First-principles data

Within rev-vdW-DF2, ordered Mg0.5Zn0.5O (space group R-3m) (-3% equibiaxial strain in (0001)) is found to have a theoretical electronic band gap of 2.5 eV. When Mg0.5Zn0.5O (alloy) is measured, the band gap is 4.5 eV (film).
MgAl4 (space group I4/mmm) was studied in PBE, where its theoretical electronic band gap equals 0.0 eV.
Within PBEsol, Hf3Sn3N8 (space group R3) is found to have a theoretical electronic band gap of 1.1 eV.
La2ScInO6 (space group P21/c) was studied in PBEsol, where its theoretical electronic band gap equals 4.2 eV.
Within SCAN, InBNSb (space group P3m1) (lattice fixed to that of InBNAs) is found to have a theoretical electronic band gap of 0.0 eV.
Li2ZnSnS4 (space group I-4) was studied in SCAN, where its theoretical electronic band gap equals 2.5 eV. As measured, Li2ZnSnS4 (phase not stated) has a band gap of 2.87 eV.
B2NAs (space group R3m) (lattice fixed to that of B2NP) was studied in SCAN, where its theoretical electronic band gap equals 0.0 eV.
Within WC, ordered Sn0.5Ge0.5 (space group P63mc) (-1.2% equibiaxial strain in (11-20)) is found to have a theoretical electronic band gap of 0.0 eV.
Within PBE0@PBE, ferroelectric LiNbO3 is found to have a theoretical electronic band gap of 6.2 eV. Experiment gives LiNbO3 (R3c) a band gap of 4.0 eV (approximate value).
Within HSE06@PBE, ordered RuGe0.25Si0.75 (space group R3) is found to have a theoretical electronic band gap of 0.4 eV.
Within PW91, GeSi5 (space group P31m) is found to have a theoretical electronic band gap of 0.5 eV.
pyrochlore Ca2Nb2O7 (+0.5% equibiaxial strain in (110)) was studied in PBEsol, where its theoretical electronic band gap equals 1.7 eV. Experiment gives unstrained Ca2Nb2O7 (phase not stated) a band gap of 4.3 eV (powder).
AlBN2 (space group Pmma) was studied in HSE06@PBE, where its theoretical electronic band gap equals 3.5 eV.
Within GW (G₀W₀@PBEsol), orthorhombic GeSe (-4.5% [001] uniaxial strain) is found to have a theoretical electronic band gap of 0.7 eV. In the lab, unstrained GeSe (orthorhombic, Pnma) shows a band gap of 1.14 eV (single crystal).
Within PBE0@PBE, Na2CO3 (space group C2/m) (+2.4% equibiaxial strain in (001), other strain components zero) is found to have a theoretical electronic band gap of 6.3 eV.
Within PBE, AuCd3 (space group Pm-3m) is found to have a theoretical electronic band gap of 0.0 eV.
Hf2Sn2S7Se (space group Cm) was studied in PBE+rVV10L, where its theoretical electronic band gap equals 0.3 eV.
Within GW (G₀W₀@PBEsol), Pb2SnTiO6 (space group Pmm2) is found to have a theoretical electronic band gap of 3.3 eV.
Within r2SCAN+rVV10, a sheet of MnBiSbTe4 is found to have a theoretical electronic band gap of 0.8 eV.
Au4Ag (space group C2/m) (+1.5% [010] uniaxial strain) was studied in PBEsol, where its theoretical electronic band gap equals 0.0 eV.
ordered Hf0.5Zr0.5O2 (space group P-4m2) (+3% [001]/[110] shear strain) was studied in PBEsol, where its theoretical electronic band gap equals 4.2 eV.
PbIn2ZrO6 (space group R32) (at a pressure of 3 GPa) was studied in PBEsol, where its theoretical electronic band gap equals 1.8 eV.
Within PBE+D3, MgZnPI (space group P3m1) (at a pressure of 2 GPa) is found to have a theoretical electronic band gap of 1.1 eV.
Within mBJ, Ga2Al2SnO8 (space group C2/m) (+3% uniaxial strain along [001]) is found to have a theoretical electronic band gap of 4.3 eV.